With GW (G0W0 from HSE06), we obtain for tetragonal In2SbAs (I-42d) a theoretical direct gap Eg^dir of 0.33 eV, a QP renormalization factor Z_VBM of 0.75 and a renormalisation factor Z at the conduction-band minimum of 0.76. In experiments on InAs0.50Sb0.50 (alloy, zinc blende, F-43m), the band gap is 0.11 eV (film, 5 K, magneto-infrared transmission). With GW (G0W0 from r²SCAN), we obtain for α-CaH2 a theoretical direct gap Eg^dir of 6.12 eV, a QP renormalization factor Z_VBM of 0.78 and a renormalisation factor Z at the conduction-band minimum of 0.81. With HSE06 hybrid DFT, we obtain for monoclinic KNaMgCl4 (potassium sodium magnesium chloride) (P2_1/m) a theoretical direct gap Eg^dir of 6.35 eV and a theoretical fundamental gap including spin–orbit effects of 6.34 eV. With HSE06 hybrid DFT, we obtain for NaBa3SbO6 (R-3c) a theoretical direct gap Eg^dir of 4.83 eV, a theoretical fundamental gap including spin–orbit effects of 4.69 eV and a theoretical Eg^dir (with SOC) of 4.82 eV. Calculations on Li3Fe(BO3)2 (P-1) with r²SCAN+U yield a theoretical direct gap Eg^dir of 2.99 eV. With HSE06 hybrid DFT, we obtain for rhombohedral NaLuSe2 (sodium lutetium selenide) (R-3m) a theoretical direct gap Eg^dir of 3.92 eV, a theoretical fundamental gap including spin–orbit effects of 2.53 eV and a theoretical Eg^dir (with SOC) of 3.79 eV. With HSE06 hybrid DFT, we obtain for monoclinic Tl3Y2BiS6 (thallium yttrium bismuth sulfide) (C2/m) a theoretical direct gap Eg^dir of 2.38 eV, a theoretical fundamental gap including spin–orbit effects of 1.21 eV and a theoretical Eg^dir (with SOC) of 2.01 eV. Calculations on Ga4SnS7 (Pmn21) with r2SCAN meta-GGA yield a theoretical direct gap Eg^dir of 3.03 eV and a theoretical fundamental gap including spin–orbit effects of 2.93 eV. Experimentally, Ga4SnS7 (Pc) has a band gap of 3.1 eV. With HSE06 hybrid DFT, we obtain for monoclinic Cs2Na2ThSe4 (cesium sodium thorium selenide) (C2/m) a theoretical direct gap Eg^dir of 2.94 eV, a theoretical fundamental gap including spin–orbit effects of 2.88 eV and a theoretical Eg^dir (with SOC) of 2.88 eV. Calculations on tetragonal Ba4BiTe2Cl (I4/mmm) with HSE06 hybrid DFT yield a theoretical direct gap Eg^dir of 1.01 eV, a theoretical fundamental gap including spin–orbit effects of 0.54 eV and a theoretical Eg^dir (with SOC) of 0.55 eV. With r2SCAN meta-GGA, we obtain for LiZrPtAl (F-43m) a theoretical direct gap Eg^dir of 1.87 eV and a theoretical fundamental gap including spin–orbit effects of 1.41 eV. With HSE06 hybrid DFT, we obtain for InTi4Se8 (F-43m) a theoretical direct gap Eg^dir of 1.22 eV. With HSE06 hybrid DFT, we obtain for trigonal Gd2H2I3Cl (P3m1) a theoretical direct gap Eg^dir of 4.14 eV and a theoretical fundamental gap including spin–orbit effects of 3.65 eV. Calculations on orthorhombic Na3PaS4 (sodium protactinium sulfide) (Cmmm) with HSE06 hybrid DFT yield a theoretical direct gap Eg^dir of 2.89 eV, a theoretical fundamental gap including spin–orbit effects of 2.62 eV and a theoretical Eg^dir (with SOC) of 2.73 eV. Calculations on CsPd(SO4)2 (C2/m) with HSE06 hybrid DFT yield a theoretical direct gap Eg^dir of 2.22 eV. With r2SCAN meta-GGA, we obtain for SrTi2F10 (C2/c) a theoretical direct gap Eg^dir of 4.51 eV.